DFT results

According to r²SCAN, SrLa2Hg3 (P4/mmm) has a density of 8.842 g/cm³, a mean distance to the nearest neighbour of 3.373 Å, a lattice constant a of 3.923 Å, a lattice constant c of 11.80 Å and a mean distance from the Sr site to its 8 nearest neighbours of 3.485 Å.

According to r²SCAN, Ge5HfN8 (R-3m) has a density of 7.337 g/cm³, a mean distance to the nearest neighbour of 1.942 Å, a lattice constant a of 5.934 Å, a lattice constant c of 14.55 Å and a mean distance from the Hf site to its 6 nearest neighbours of 2.120 Å.

At the r²SCAN level, the V-Pd compound VPd (P4/mmm) shows a density of 9.419 g/cm³, a mean distance to the nearest neighbour of 2.665 Å, a lattice constant a of 2.665 Å, a lattice constant c of 3.907 Å and a mean distance from the Pd site to its 12 nearest neighbours of 2.698 Å.

According to HSE06, MgAlSiN₃ (P2₁) has a density of 3.200 g/cm³, a mean distance to the nearest neighbour of 1.811 Å, a lattice constant a of 5.443 Å, a lattice constant b of 4.896 Å, a lattice constant c of 5.455 Å and a β of the conventional cell of 119.9 °.

At the r²SCAN level, Cu₃TaTe₄ (copper tantalum telluride) (P-43m) shows a density of 6.914 g/cm³, a mean distance to the nearest neighbour of 2.610 Å, a lattice constant a of 5.961 Å and a mean distance from the Cu site to its 4 nearest neighbours of 2.604 Å. When Cu3TaTe4 (P-43m) is measured, a = 5.93 Å (X-ray diffraction).

According to r²SCAN, the Re-Sn compound Re₃Sn (Pm-3n) has a density of 17.58 g/cm³, a mean distance to the nearest neighbour of 2.594 Å, a lattice constant a of 5.039 Å and a mean distance from the Re site to its 14 nearest neighbours of 2.928 Å.

At the PBEsol level, In₃NPSb (P3m1) shows a density of 5.793 g/cm³, a mean distance to the nearest neighbour of 2.405 Å, a lattice constant a of 4.025 Å, a lattice constant c of 10.44 Å and a mean distance from the In site to its first shell of neighbours of 2.499 Å.

According to r²SCAN, Au2SnS2Se (Cmc21) has a density of 6.629 g/cm³, a mean distance to the nearest neighbour of 2.363 Å, a lattice constant b of 8.099 Å, a lattice constant c of 6.684 Å and a mean distance from the Au site to its 4 nearest neighbours of 2.824 Å.

At the r²SCAN level, the Pd-Cu-In compound Pd₄CuIn₃ (P4/mmm) shows a density of 10.59 g/cm³, a mean distance to the nearest neighbour of 2.750 Å, a lattice constant a of 3.223 Å, a lattice constant c of 12.59 Å and a mean distance from the In site to its first shell of neighbours of 2.936 Å.

At the HSE06 level, Ba4AsSe2F (P2/m) shows a density of 4.807 g/cm³, a mean distance to the nearest neighbour of 3.166 Å, a lattice constant a of 7.848 Å, a lattice constant b of 4.663 Å, a lattice constant c of 7.979 Å and a β of the conventional cell of 108.6 °.

According to r²SCAN, ordered In₀.₅Ga₀.₂₅Al₀.₂₅Sb (Pmm2) has a density of 5.263 g/cm³, a mean distance to the nearest neighbour of 2.735 Å, a lattice constant a of 4.495 Å, a lattice constant b of 4.500 Å, a lattice constant c of 12.69 Å and a mean distance from the Sb site to its 4 nearest neighbours of 2.753 Å.

At the r²SCAN level, ordered Ge₀.₂₅Sn₀.₆₂₅Si₀.₁₂₅ (Cmm2) shows a density of 5.023 g/cm³, a mean distance to the nearest neighbour of 2.620 Å, a lattice constant a of 4.386 Å, a lattice constant b of 11.12 Å, a lattice constant c of 10.40 Å and a mean distance from Si to its 4 nearest neighbours of 2.629 Å.

According to r²SCAN, Ba2SrAu (Amm2) has a density of 4.824 g/cm³, a mean distance to the nearest neighbour of 3.363 Å, a lattice constant a of 4.345 Å, a lattice constant b of 4.941 Å, a lattice constant c of 17.93 Å and a mean distance from the Sr site to its 2 nearest neighbours of 3.322 Å.

According to PBEsol, Rb2LuGaBrCl5 (P1) has a density of 3.594 g/cm³, a mean distance to the nearest neighbour of 2.754 Å, a lattice constant a of 7.377 Å, a lattice constant b of 7.453 Å, a lattice constant c of 7.685 Å and a mean distance from Br to its 2 nearest neighbours of 2.867 Å.

According to r²SCAN, V2Ni4AlGa5 (I4/mmm) has a density of 7.890 g/cm³, a mean distance to the nearest neighbour of 2.524 Å, a lattice constant a of 3.854 Å, a lattice constant c of 20.19 Å, a mean distance from Al to its 13 nearest neighbours of 2.608 Å and a mean distance from Ga to its 13 nearest neighbours of 2.667 Å.

At the PBEsol level, the Ir-Rh-Co compound Ir₂RhCo₂ (Cmcm) shows a density of 16.15 g/cm³, a mean distance to the nearest neighbour of 2.555 Å, a lattice constant a of 3.726 Å, a lattice constant b of 17.95 Å, a lattice constant c of 3.722 Å and a mean distance from Rh to its 12 nearest neighbours of 2.626 Å.

At the r²SCAN level, BeZn3S4 (P-43m) (+0.8% uniaxial strain along [001]) shows a density of 3.797 g/cm³, a mean distance to the nearest neighbour of 2.215 Å, a shortest distance from S to its first shell of neighbours of 2.148 Å, a longest distance from S to its first shell of neighbours of 2.327 Å and a mean transverse strain of -0.281 %.

According to r2SCAN+D3(BJ), HfPt3S8 (P-3m1) has a density of 7.246 g/cm³, a mean distance to the nearest neighbour of 2.424 Å, a lattice constant a of 3.566 Å and a mean distance from the Hf site to its 6 nearest neighbours of 2.527 Å.

At the PBEsol level, Ag3Au3Zn4 (C2/m) shows a density of 12.56 g/cm³, a mean distance to the nearest neighbour of 2.684 Å, a lattice constant a of 4.594 Å, a lattice constant b of 14.96 Å, a lattice constant c of 4.578 Å and a β of the conventional cell of 98.66 °.

At the r²SCAN level, the Hg-Cu compound Hg₅Cu (P4/mmm) shows a density of 13.13 g/cm³, a mean distance to the nearest neighbour of 2.936 Å, a lattice constant a of 3.099 Å, a lattice constant c of 14.04 Å and a mean distance from the Hg site to its 12 nearest neighbours of 3.241 Å.

At the r²SCAN level, the Fe-Pd-Pt compound Fe₄Pd₃Pt (C222) shows a density of 11.09 g/cm³, a mean distance to the nearest neighbour of 2.658 Å, a lattice constant a of 5.317 Å, a lattice constant b of 7.813 Å, a lattice constant c of 5.318 Å and a mean distance from Pt to its 12 nearest neighbours of 2.693 Å.

According to PBEsol, Ga2B2As3Sb (R3m) has a density of 5.522 g/cm³, a mean distance to the nearest neighbour of 2.208 Å, a lattice constant a of 3.763 Å, a lattice constant c of 37.35 Å and a mean distance from the As site to its first shell of neighbours of 2.272 Å.

At the r²SCAN level, CsCl-type LaZn (Pm-3m) shows a density of 6.416 g/cm³, a mean distance to the nearest neighbour of 3.250 Å, a lattice constant a of 3.753 Å and a mean distance from the La site to its 8 nearest neighbours of 3.250 Å. Experimentally, it has a = 3.76 Å (diffraction).

At the r²SCAN level, La2Co8AlGa (Immm) shows a density of 7.530 g/cm³, a mean distance to the nearest neighbour of 2.516 Å, a lattice constant a of 5.045 Å, a lattice constant b of 7.987 Å, a lattice constant c of 9.259 Å and a mean distance from Al to its 8 nearest neighbours of 2.653 Å.

According to r²SCAN, Ge₂Sn₄Se₅Te (P3m1) has a density of 5.791 g/cm³, a mean distance to the nearest neighbour of 2.813 Å, a lattice constant a of 4.169 Å, a lattice constant c of 21.77 Å and a mean distance from the Ge site to its 6 nearest neighbours of 2.951 Å.

At the r²SCAN level, ZnV₂N₄ (zinc vanadium nitride) (Fd-3m) shows a density of 5.302 g/cm³, a mean distance to the nearest neighbour of 1.957 Å, a lattice constant a of 8.240 Å and a mean distance from the V site to its 6 nearest neighbours of 1.967 Å.

At the r²SCAN level, ordered MgSe₀.₂₅Te₀.₇₅ (Cmmm) shows a density of 4.666 g/cm³, a mean distance to the nearest neighbour of 2.883 Å, a lattice constant a of 8.261 Å, a lattice constant b of 11.67 Å, a lattice constant c of 4.129 Å and a mean distance from the Mg site to its 6 nearest neighbours of 2.920 Å.

At the r²SCAN level, the Cr-Co-Al compound CrCo₂Al (Fm-3m) (+2% biaxial strain parallel to (001)) shows a density of 7.061 g/cm³, a mean distance to the nearest neighbour of 2.469 Å, a shortest distance from Co to its first shell of neighbours of 2.469 Å, a longest distance from Co to its first shell of neighbours of 2.469 Å and a strain normal to the (001) plane of -2.124 %.

According to HSE06, SrAl₂P₂ (strontium aluminum phosphide) (R-3m) has a density of 2.974 g/cm³, a mean distance to the nearest neighbour of 2.572 Å, a lattice constant a of 3.904 Å, a lattice constant c of 25.84 Å and a mean distance from the Al site to its 4 nearest neighbours of 2.481 Å.

According to r²SCAN, AgInSeTe (R3m) has a density of 5.733 g/cm³, a mean distance to the nearest neighbour of 2.632 Å, a lattice constant a of 4.468 Å, a lattice constant c of 21.58 Å and a mean distance from the Ag site to its 3 nearest neighbours of 2.613 Å.

According to r²SCAN, cubic AlSb (uniaxial strain ε = +2% along [110]) has a density of 4.138 g/cm³, a mean distance to the nearest neighbour of 2.679 Å, a shortest distance from Al to its first shell of neighbours of 2.679 Å, a longest distance from Al to its first shell of neighbours of 2.695 Å and a mean transverse strain of -0.497 %. As measured, unstrained AlSb (F-43m) has a density of 4.26 g/cm³ (300 K).

At the PBEsol level, the Hf-V compound HfV₅ (Cmmm) shows a density of 8.362 g/cm³, a mean distance to the nearest neighbour of 2.505 Å, a lattice constant a of 4.436 Å, a lattice constant b of 12.72 Å, a lattice constant c of 3.049 Å and a mean distance from the Hf site to its 14 nearest neighbours of 2.881 Å.